Q: What does VASP (PBE) give for 14 µm of 3C-BN, doped to 2e15 cm⁻³ (remark: an upper limit)?
A: The base-10 logarithm of the tunnel current density at breakdown is -20 A/cm².

Q: What does r2SCAN+rVV10 give for the (0001) surface of ScInS2 [P63/mmc] (another cut) (remark: may be polar)?
A: The surface energy per unit area is 0.72 J m-2.

Task: estimate the r2SCAN result for CeRuGe [P4/nmm, #129].
Answer: net magnetization 0.40 μB per atom

Task: estimate the r2SCAN+rVV10 result for a 3C-SiC(111) slab [F-43m, #216] (remark: may be polar).
Answer: surface energy per unit area 4.48 J m-2
When SiC (phase not stated) is measured, the mean surface energy is 2.8 J/m² (ceramic).

Task: estimate the PBE result for BaAu [Cmcm].
Answer: ΔH_f -0.74 eV atom⁻¹

Q: What does PBE hop and exchange barriers with kinetic Monte Carlo give for Rh/Rh(100) at 530 K and 0.05 ML/s?
A: The fraction of atoms exchanged into the seed layer is 0.0 %.

Task: estimate the r2SCAN result for Rh2S3 [R-3c, #167].
Answer: density ρ 6.14 g/cm³ and E_coh per atom 4.56 eV atom⁻¹
Measurements on Rh2S3 (Pbcn) find a density of 6.4 g/cm³ (298 K) and a cohesive energy of 4.61 eV per atom.

Task: estimate the r2SCAN result for Ca5Y2S8 [Immm, #71].
Answer: net magnetization 0.00 μB per atom

Task: estimate the r2SCAN result for TbNi3CuSn [R3m, #160].
Answer: V/N 14.6 Å3/atom

Task: estimate the r2SCAN+rVV10 result for Cu2ZrTe3 [C2/m, #12].
Answer: density ρ 6.70 g/cm³, E_hull (compound itself excluded from the hull) -35 meV/atom and E_coh per atom 4.22 eV atom⁻¹

Task: estimate the r2SCAN result for pseudowollastonite-type YSiO2N [C2/c, #15].
Answer: net magnetization 0.00 μB per atom

Task: estimate the DFT code (PBEsol) result for MgO: MgO with 1 B and 1 N added, and 2 Mg and 1 O removed, in charge state −2, structure c6e545.
Answer: energy relative to the starting structure -0.48 eV

Q: What does PBE give for Au?
A: The density ρ is 18.21 g/cm³, the E_hull (compound itself excluded from the hull) is -1 meV/atom, the E_coh per atom is 3.05 eV atom⁻¹ and the DOS at the Fermi level is 0.29 per eV per atom.
Experimentally, it has a density of 19.3 g/cm³ (pure) and a cohesive energy of 368.2 kJ/mol, or 3.816 eV per atom (enthalpy of atomisation).

Q: What does Quantum ESPRESSO (PBE, equivalent core) give for HO–Si–O–Si(NH)–OH dimers at −1% strain?
A: The Si 2p XPS shift of the right-hand atom is 2.13 eV.

Task: estimate the r2SCAN+D4 result for NbO2Br [P4mm, #99].
Answer: V/N 21.1 Å3/atom

Task: estimate the r2SCAN+rVV10 result for LuCuOSe [P4/nmm, #129].
Answer: net magnetization 0.00 μB per atom

Q: What does PBE give for the compound TiRe (B2) with rhenium richness equal to 0.1?
A: The mean value of the surface stress is 0.0313 N/m.

Q: What does r2SCAN+rVV10 give for La2C2Cl [C2/m, #12]?
A: The net magnetization is 0.00 μB per atom.

Q: What does r2SCAN give for a LiLa2CCl2(0001) slab [P-3m1, #164] (alternative termination)?
A: The surface energy per unit area is 0.90 J m-2.

Q: What does G0W0 with the Bethe-Salpeter equation (from r2SCAN) give for Al2(SeO3)3 [P63/m, #176]?
A: The calculated E_g^opt (G0W0+BSE) is 6.45 eV, the G0W0-BSE energy of the first direct exciton is 6.46 eV and the calculated excitonic binding energy entering the optical bandgap is 1.26 eV.

Q: What does r2SCAN+rVV10 give for LaRh2Si2 [I4/mmm, #139]?
A: The net magnetization is 0.00 μB per atom.

Task: estimate the r2SCAN result for C15 MgCu2.
Answer: V/N 14.0 Å3/atom
Measurements on MgCu2 (Fd-3m) find a volume of 14.42 Å³/atom (diffraction).

Q: What does our DFT code (PBEsol) give for Si: the Si(001) surface with 1 Cl and 2 H added, structure 25c8e9?
A: The energy relative to the starting structure is -5.68 eV.

Task: estimate the PBEsol result for 4 um of 2H-AlGaN2 at a doping level of 2.3E16/cm3.
Answer: energy of formation from the binary constituents 7.9 meV/atom

Task: estimate the r2SCAN result for K2CdO2 [Pbcn, #60].
Answer: ΔH_f -1.30 eV atom⁻¹

Task: estimate the r2SCAN result for Ba2CaBiO6 [Fm-3m, #225].
Answer: ΔH_f -2.24 eV atom⁻¹

Q: What does PBE give for L12 NbRu3 [Pm-3m, #221]?
A: The ΔH_f is -0.13 eV atom⁻¹.

Task: estimate the PBEsol against the same structure result for Na3POS3 [R3m, #160] (compare: structure).
Answer: PBEsol total energy minus that of the lower structure in the attempt's report 17 meV/atom

Q: What does r2SCAN+rVV10 give for Ba2RhIrSb2 [P-4m2] (remark: the magnetic order is undecided)?
A: The maximum on-site magnetic moment is 0.41 μB, the magnetization is 0.05 T, the magnitude of the spin polarisation of the Fermi-level density of states is 26 % and the FM stabilisation energy against the most favourable competing order is 0.9 meV per magnetic atom.

Task: estimate the r2SCAN result for Li3Mg2SbTe2 [P3m1, #156].
Answer: calculated bandgap 2.14 eV

Q: What does r2SCAN give for an YNiAl2(010) slab [Cmcm, #63]?
A: The r2SCAN E_act for surface dissociation of NH3 (gas-phase initial state) is 0.00 eV, the kinetic barrier to dissociation of surface-bound NH3 with the r2SCAN meta-GGA is 0.63 eV, the r2SCAN transition-state energy for NH3 dissociation is -0.41 eV, the r2SCAN molecular adsorption energy of NH3 is -1.05 eV and the r²SCAN co-adsorption energy of adjacent NH3 fragments is -2.23 eV.

Task: estimate the r2SCAN result for Mn5Fe13Ga7Ge3 [Pmm2, #25].
Answer: maximum on-site magnetic moment 3.21 μB, magnetization 1.56 T, magnitude of the spin polarisation of the Fermi-level density of states 10 % and FM stabilisation energy against the most favourable competing order 27 meV per magnetic atom